TPSS gives Cd2SeTe (P3m1, No. 156) (-3% [1-100] uniaxial strain, lateral dimensions fixed) a calculated band gap of 0.41 eV.
GW (G₀W₀@PBE) predicts that tungstenite (tungsten disulfide) (P6_3/mmc, No. 194) has a calculated band gap of 1.47 eV. In experiments on WS2 (P63/mmc), the band gap is 1.35 eV (indirect).
PBE+D3(BJ) gives NbWSe3Te (P3m1, No. 156) (+2.25% biaxial strain parallel to (0001)) a calculated band gap of 0.00 eV.
HSE06+D3(BJ)-ATM gives the cadmium mercury telluride Cd5HgTe6 (P3m1, No. 156) a calculated band gap of 1.17 eV.
GW (G₀W₀@PBE) predicts that the gallium aluminum nitride GaAl2N3 (P3m1, No. 156) (+0.75% biaxial strain parallel to (10-10)) has a calculated band gap of 4.13 eV. Experiment gives GaAl2N3 (alloy, P63mc) a band gap of 4.87 eV (film, optical transmittance and reflectance).
GW (G₀W₀@PBE) gives the indium aluminum antimonide InAlSb2 (P-4m2, No. 115) (-2.25% biaxial strain parallel to (001)) a calculated band gap of 0.87 eV.
PBEsol predicts that Ba2BiTaO6 (Pmm2) has a calculated band gap of 1.65 eV. In the lab, Ba2BiTaO6 (R-3) shows a band gap of 3.2 eV (film, 40 nm, optical absorption).
r2SCAN+D3(BJ) gives zinc blende ZnS (F-43m, No. 216) (uniaxially strained by +1% along [110]) a calculated band gap of 2.77 eV. As measured, unstrained ZnS (zincblende, F-43m) has a band gap of 3.66 eV (300 K, direct).
LDA gives sodium lanthanum titanate (I-42m, No. 121) a calculated band gap of 2.02 eV.